Formula & Symmetry & System & measured & Method & Remark & Result \\
\hline
LaTi2Bi2O2 & P4/nmm & - & - & r2SCAN+rVV10 & the magnetic order is undecided & largest atomic moment 0.27 μB; magnetisation 0.07 T; size of the spin polarisation at Fermi level 55 %; lead of parallel spins over the best other order 0.0 meV per magnetic atom \\
Al3BO6 & Pnma & (021) surface & - & r2SCAN meta-GGA & - & surface energy 2.03 J/m² \\
rhombohedral Ag$_2$O$_{12}$Sr$_7$ & #155 & - & - & r2SCAN meta-GGA & - & net magnetic moment 0.00 μB per atom \\
tetragonal BiLi$_7$S$_2$ & #92 & - & - & HSE06 with spin-orbit coupling & - & excess of the least direct gap over the band gap by HSE06 with spin-orbit coupling 0.00 eV; narrowing of HSE06's band gap by spin-orbit coupling 0.43 eV \\
FeSi-type AlPt & - & (100) surface plane & - & RPBE & - & adsorption energy of Cl by RPBE -1.01 eV \\
orthorhombic Mo$_2$N$_{15}$Ti$_{12}$V$_2$ & #71 & - & - & r2SCAN meta-GGA & - & volume 9.7 Å³ per atom \\
trigonal C$_3$In$_2$S$_6$Zr$_6$ & #162 & - & - & r2SCAN meta-GGA & - & net magnetic moment 0.00 μB per atom \\
triclinic Li$_{10}$Ni$_9$O$_{24}$Ta$_4$ & #1 & - & - & r2SCAN meta-GGA & - & bulk modulus 140 GPa \\
2H-tungsten sulfoselenide & - & - & WSeS (P3m1): optical gap 1.9 eV (film, 1 layer, 0 K, photoluminescence); WSeS (alloy, P63/mmc): optical gap 1.77 eV (1 layer, micro-photoluminescence peak) & HSE06 hybrid DFT & - & theoretical least direct gap 2.09 eV; theoretical band gap with spin-orbit coupling 1.57 eV \\
Al7As3P2S3 & Pmc21 & (110) surface & - & r2SCAN+rVV10 & - & surface energy 0.79 J/m² \\
rhombohedral Bi$_3$CsPbTi$_3$ & #166 & - & - & r2SCAN+rVV10 & - & net magnetic moment 0.00 μB per atom \\
tetragonal BaSnZr & #129 & - & - & r2SCAN+rVV10 & - & bulk modulus 34 GPa \\
NaYS4 & P4/nbm & (001) surface, against: TiO2 & - & HSE06, with the vacuum from r2SCAN+rVV10 & - & ionisation energy by HSE06 2.49 eV; electron affinity by HSE06 0.60 eV \\
cubic OTi$_3$Zn$_2$ & #213 & - & - & r2SCAN meta-GGA & - & density 6.11 g/cm³; energy above competing phases -6 meV/atom; cohesive energy 4.46 eV/atom; states at Fermi level 0.65 per eV per atom \\
tetragonal Al$_{17}$AuCo$_{21}$Te$_2$ & #107 & - & - & r2SCAN meta-GGA & - & volume 12.4 Å³ per atom \\
rhombohedral GaGe$_3$IrRu$_3$ & #146 & - & - & r2SCAN meta-GGA & - & volume 14.3 Å³ per atom \\
orthorhombic GaLiO$_4$Zn$_2$ & #31 & - & - & r2SCAN meta-GGA & - & density 4.98 g/cm³; energy above competing phases 0 meV/atom; cohesive energy 4.24 eV/atom \\
hexagonal B$_8$Hf$_5$Sn$_2$ & #187 & - & - & r2SCAN meta-GGA & - & shear modulus 148 GPa; Young's modulus 349 GPa \\
monoclinic Ca$_2$O$_8$Ti$_3$ & #12 & - & - & r2SCAN meta-GGA & - & volume 12.3 Å³ per atom \\
monoclinic Ni$_2$PdTe$_2$ & #11 & - & - & r2SCAN meta-GGA & - & net magnetic moment 0.00 μB per atom \\
trigonal Ag$_2$GeRaS$_4$ & #152 & (10$\bar{1}$0) surface plane & - & r2SCAN+rVV10 & - & ionization potential 4.51 eV \\
trigonal CN$_2$Re$_7$ & #156 & - & - & r2SCAN meta-GGA & - & surface energy of the lowest termination of the easiest face at the C-rich limit 3.59 J/m² \\
hexagonal C$_8$GeSi$_7$ & #186 & (11$\bar{2}$0) surface plane, against: water & - & r2SCAN+rVV10 & - & semilocal ionisation energy 6.04 eV; semilocal electron affinity 3.52 eV \\
NiAs-type platinum monobismuthide & - & (21$\bar{3}$0) surface plane & - & r2SCAN meta-GGA & - & surface energy 0.71 J/m² \\